DFT results

Formula & Symmetry & Case & Method & Remark & Result & experimental value \\
\hline
boron nitride & P6̄m2 & neutral Li interstitial (Liᵢ), 48-atom cell, B-rich & LDA & doubtful: it includes the strain energy of another functional's geometry & defect formation energy 1.67 eV & - \\
TiMoN₂ & - & film, in (101̄0) orientation,, about 7 Å thick, with C for the outermost N & PBEsol & - & average nearest-neighbor distance 2.071 Å; thickness between the outermost atoms 6.172 Å; minimum distance d_min from a substitution site to any atom in the rest of the slab 2.032 Å & - \\
BiSbSeTe₂ & R3m & two-dimensional structure, 2 layers & HSEsol & - & calculated minimum vertical band gap 0.748 eV & - \\
ordered Ga₀.₇₅Al₀.₂₅Sb & Pmm2 & neutral Ga vacancy (V(Ga)) (site 2 of 2), 32-atom cell, from the pure elements & PET-OMat-S+D3(BJ) (machine-learned potential) & - & defect formation energy 1.93 eV & - \\
ordered Mg₀.₅Zn₀.₅Se & R3m & (112̄0) facet, 6.2 Å film & PBE & - & E_surf 0.39 J m⁻² & - \\
LaNi2B2C & I4/mmm & (100) surface, 7.5 Å film & PBEsol & - & calculated bandgap 0.00 eV & - \\
InGaSSe & P3̄m1 & two-dimensional structure, 1 layer & r2SCAN+rVV10 & doubtful & E_vac − E_CBM 4.34 eV & - \\
Cs₂NaScI₆ & Fm3̄m & (110) facet, 12.6 Å film & PBEsol & - & calculated minimum vertical band gap 2.007 eV & bulk Cs2NaScI6 (Fm-3m): optical gap 3.1 eV (powder, diffuse reflectance) \\
luzonite-type In₀.₂₅Ga₀.₇₅P & P4̄3m & - & PBE & - & InP–GaP mixing energy (F4̄3m endmembers as reference) 21.50 meV atom⁻¹ & - \\
hexagonal Li3P & P63/mmc & (10-10) surface, 7.3 Å film & PBEsol & - & E_vac − E_CBM 3.28 eV & - \\
La₂WO₆ & I4̄2m & - & PBEsol+U & - & calculated bandgap 4.02 eV & - \\
zinc monoxide & I4/mmm & Fe substituting for Zn (Fe(Zn)), under -0.8% of biaxial strain in the (001) plane, 12.5% Fe & PBEsol & doubtful: the moment doesn't fit the electron count, so bands are partly filled on this k-mesh & total magnetization of the cell 4.139 Bohr magnetons; largest on-site spin moment 3.595 Bohr magnetons & - \\
cadmium hafnate & R3c & - & SevenNet-l3i5 (machine-learned potential) & - & formation energy -2.53 eV per atom & - \\
rock-salt SnP & Fm-3m & - & r2SCAN & - & Poisson's ratio from the Hill-averaged bulk and shear moduli 0.289; longitudinal wave velocity of the polycrystalline aggregate 4.832 km/s; aggregate shear-wave velocity VS 2.631 km/s; Debye characteristic temperature from elastic data 314.8 K & - \\
Pb₃ZrTi₂O₉ & Pmm2 & neutral Zr on the Pb site (Zr(Pb)) (site 2 of 2), 30-atom cell & PBE & - & average outward relaxation of the first-neighbor shell around the defect -0.142 Å; largest atomic shift in the host crystal 0.681 Å & - \\
SrAu₅ & P6/mmm & neutral Au vacancy (V(Au)) (8-fold site), 36-atom cell & PBEsol & - & average outward relaxation of the first-neighbor shell around the defect -0.069 Å; largest atomic shift in the host crystal 0.086 Å & - \\